DFT results

1. rhombohedral PbSc2Te4 in R-3m: r²SCAN+rVV10 (remark: without LO-TO splitting) highest Γ-point phonon frequency 240 cm-1
2. LiRuN in P63mc, +0.8% biaxial strain in the (0001) plane: DFT (PBE) (remark: without LO-TO splitting) highest Γ-point phonon frequency 624 cm-1
3. LiMg2Pt in Fm-3m: PET-OMAD-S (machine-learned potential) (remark: without LO-TO splitting) highest Γ-point phonon frequency 357 cm-1
4. SnSi3 in P-4m2, +1.5% biaxial strain in the (001) plane: DFT (PBE) (remark: without LO-TO splitting) highest Γ-point phonon frequency 428 cm-1
5. orthorhombic Ta2W2C3N in Fmm2: MACE-MPA-0 (machine-learned potential) (remark: without LO-TO splitting) highest Γ-point phonon frequency 597 cm-1
6. Li2Pd in P6/mmm: DFT (PBEsol) (remark: without LO-TO splitting) highest Γ-point phonon frequency 482 cm-1
7. trigonal HfSSe in P3m1, (0001) biaxial strain, ε = +3%: DFT-LDA (remark: without LO-TO splitting) highest Γ-point phonon frequency 285 cm-1
8. Al4P3N in P-43m: GFN1-xTB (tight binding) (remark: without LO-TO splitting) highest Γ-point phonon frequency 382 cm-1
9. monoclinic CdGa2SnSb4 in Cm: PET-OMAD-S (machine-learned potential) (remark: without LO-TO splitting) highest Γ-point phonon frequency 204 cm-1
10. tetragonal TiTaRu2 in P4/mmm, under 4 GPa pressure: MACE-MPA-0 (machine-learned potential) (remark: without LO-TO splitting) highest Γ-point phonon frequency 281 cm-1
11. monoclinic InGaAl2O6 in Cm: SevenNet-0 (machine-learned potential) (remark: without LO-TO splitting) highest Γ-point phonon frequency 785 cm-1
12. cubic AgInSn in F-43m: DFT (PBE) (remark: without LO-TO splitting) highest Γ-point phonon frequency 120 cm-1
13. InGaSbAs in P3m1: PET-MAD-S 1.6 (machine-learned potential) (remark: without LO-TO splitting) highest Γ-point phonon frequency 238 cm-1
14. vacancy-ordered double perovskite Cs2HfI6, (110) biaxial strain, ε = +3%: PET-OMAD-S (machine-learned potential) (remark: without LO-TO splitting) highest Γ-point phonon frequency 151 cm-1
15. LiBS2 in I-42d: MACE-MPA-0 (machine-learned potential) (remark: without LO-TO splitting) highest Γ-point phonon frequency 654 cm-1
16. hexagonal ZrN in P6_3/mmc, (0001) biaxial strain, ε = -4.5%: PET-OMat-S (machine-learned potential) (remark: without LO-TO splitting) highest Γ-point phonon frequency 647 cm-1
17. rhombohedral Li2SbNbO6 in R-3, +1.5% axial strain along [0001] at fixed cross-section: MACE-MPA-0 (machine-learned potential) (remark: without LO-TO splitting) highest Γ-point phonon frequency 788 cm-1
18. tetragonal BaPtSi3 in I4mm, uniaxial [001] strain of -1.5%: DFT (PBEsol) (remark: without LO-TO splitting) highest Γ-point phonon frequency 359 cm-1
19. tetragonal ZrMoO5 in I4mm: CHGNet 0.3.0 (machine-learned potential) (remark: without LO-TO splitting) highest Γ-point phonon frequency 898 cm-1
20. tetragonal IrPtAl2 in P4/mmm, (001) biaxial strain, ε = +1%: SevenNet-0 (machine-learned potential) (remark: without LO-TO splitting) highest Γ-point phonon frequency 384 cm-1
21. cubic La3Pt3As4 in I-43d: PET-MAD-S 1.6 (machine-learned potential) (remark: without LO-TO splitting) highest Γ-point phonon frequency 170 cm-1
22. trigonal Hf2SnO6 in P-3m1, under 2.5 GPa pressure: PET-MAD-S 1.6+D3(BJ) (machine-learned potential) (remark: without LO-TO splitting) highest Γ-point phonon frequency 606 cm-1
23. cubic TaOs2Al in Fm-3m: MACE-MPA-0 (machine-learned potential) (remark: without LO-TO splitting) highest Γ-point phonon frequency 297 cm-1
24. diamond cubic Si in Fd-3m: DFT (PBE) (remark: without LO-TO splitting) highest Γ-point phonon frequency 509 cm-1 [expt.: highest zone-centre phonon = 520 cm⁻¹ (diamond cubic, single crystal, micro-Raman)]